DFT results

Ca2Co3O8 (space group C2/m), fluorine replacing oxygen (F_O) (site 1 of 3), 1 in 16 / DFT (r2SCAN) / energy of substitution -1.33 eV
MoPt2Si3 (space group Pmc21), tungsten replacing molybdenum (W_Mo), 1 in 4 / vdW-DF-cx (remark: doubtful: it includes the strain energy of another functional's geometry) / energy of substitution 0.54 eV
Mg2Zn3S2Te3 (11-20) (space group R3m), 8.4 Å film / hybrid DFT (HSE06) / calculated band-gap energy 2.95 eV
ZrTi4Fe5 (space group P4/mmm), neutral zirconium vacancy (V_Zr), 40-atom cell / hybrid DFT (HSE06) / mean density of states in a window of roughly ±0.4 eV centred on EF 0.211 states/eV per atom
LaRhAl5 (space group P4/mmm), neutral La-on-Rh antisite, 28-atom cell, from the pure elements / r2SCAN+SOC (remark: doubtful: it includes the strain energy of another functional's geometry) / energy of formation 3.89 eV
ZnPbF6 (space group R-3), (10-10) surface, 4.6 Å film / sX-LDA (remark: doubtful: it includes the strain energy of another functional's geometry) / surface energy σ 0.72 J/m2
ZnGaAsS (space group R3m), indium replacing gallium (In_Ga), 1 in 13 / DD-RSH-CAM / calculated widest band gap in the vicinity of the Fermi level 2.108 eV / calculated occupied-unoccupied gap 2.108 eV
Pb2SrCaTe4 (space group P2/m) / MACE-MPA-0 (machine-learned potential) / average volume per atom 35.7 A^3/atom
Cu2CdSiS3Se (010) (space group Cm), 15.5 Å film / r2SCAN-L / electron affinity χ 4.21 eV
A15 V3Sn, titanium replacing tin (Ti_Sn), 12.5% Ti / DFT-PBEsol / mean density of states in a window of roughly ±0.4 eV centred on EF 1.283 states/eV per atom
CoNi (space group R-3m), copper replacing cobalt (Cu_Co), 5.56% Cu / DFT-PBEsol / mean density of states in a window of roughly ±0.4 eV centred on EF 1.178 states/eV per atom / near-EF spin polarization -62.78 % / net spin magnetic moment per cell 39.26 μ_B / largest local spin magnetic moment μ_spin 1.688 μ_B
Co2Pt, film, in (001) orientation,, about 11 Å thick, with Ni for the outermost Co / WC / net spin moment 1.16 μ_B/atom
6R-tantalum disulphide (space group R3m) / r2SCAN+rVV10 / cell length a 3.344 Å / unit cell dimension c 35.99 Å [measured: a = 3.335, c = 35.85 Å (6R)]
Mg2YPd3 (space group P4/mmm), calcium replacing yttrium (Ca_Y), 1 in 4 / DFT (r2SCAN) / energy of substitution 0.46 eV
TaMo3Ge4Si4 (space group Pm) / hybrid DFT (HSE06) / ΔEf -0.33 eV atom⁻¹
hexagonal diamond elemental silicon (space group P63/mmc), substitutional niobium dopant (Nb_Si), 1 in 36 / mBJ / net spin magnetic moment per cell 1 μ_B / largest local spin magnetic moment μ_spin 0.589 μ_B
SrH12O6Cl2 (space group P321), tellurium replacing chlorine (Te_Cl), 1 in 4 / DFT-PBEsol / energy of substitution 3.55 eV
TaPtCuZn (110) (space group F-43m), 8.7 Å film / PET-MAD-S 1.6 (machine-learned potential) / surface energy σ 1.91 J/m2
full-Heusler TiFe2Si (110), 8.0 Å film / DFT (LDA) (remark: doubtful: it includes the strain energy of another functional's geometry) / surface energy σ 3.08 J/m2
CsRb2Au3Sb2 (space group R-3m) / DFT-PBEsol / calculated band-gap energy 0.98 eV
Ag2Ga2SSe3 (100) (space group C2), 10.9 Å film / r2SCAN+D3(BJ) / electron affinity χ 4.59 eV
Ti3Ag2 (space group I4/mmm) / r2SCAN-L / mean density of states in a window of roughly ±0.4 eV centred on EF 1.103 states/eV per atom
Ti2Pt9Zn (space group P4/mmm) / AM05 / mean density of states in a window of roughly ±0.4 eV centred on EF 0.520 states/eV per atom
FePd3Cu (space group Cmcm), (100) surface, 3.9 Å film / hybrid DFT (HSE06) (remark: doubtful: it includes the strain energy of another functional's geometry) / surface energy σ 1.57 J/m2
Zr4PtGa (100) (space group I422), 10.0 Å film / rev-vdW-DF2 (remark: doubtful: it includes the strain energy of another functional's geometry) / surface energy σ 2.09 J/m2
La3AlGa3 (space group Imm2) / SG4 / average volume per atom 25.5 A^3/atom
CeGa2 (space group P6/mmm) / HISS (remark: doubtful: the cells may be in different spin or electronic states, so their differences needn't come from the stated change) / mean density of states in a window of roughly ±0.4 eV centred on EF 0.395 states/eV per atom / near-EF spin polarization -2.41 % / largest local spin magnetic moment μ_spin 0.991 μ_B
LiInSi2O6 (space group C2/c), Pb substituting for In, 1 in 4 / DFT (r2SCAN) / energy of substitution 3.06 eV
stannite copper cadmium germanium selenide / DFT (r2SCAN) / average volume per atom 23.1 A^3/atom
Ga6Al2P2SiSb5 (space group Amm2), far pair / PET-OMat-S (machine-learned potential) / pair interaction energy E_int (negative values indicate attraction) 0.188 eV
wurtz-stannite Ag2CdSiS4, tungsten replacing cadmium (W_Cd), 1 in 4 / r2SCAN+rVV10 / calculated widest band gap in the vicinity of the Fermi level 0.696 eV / calculated occupied-unoccupied gap 0.065 eV [measured: undoped Ag2CdSiS4 (Pmn21): band gap = 2.56 eV (powder, diffuse reflectance)]
distrontium diphosphate (Sr2P2O7) (space group C2/m), (110) surface, 11.4 Å film / hybrid DFT (HSE06) / calculated direct band gap 5.648 eV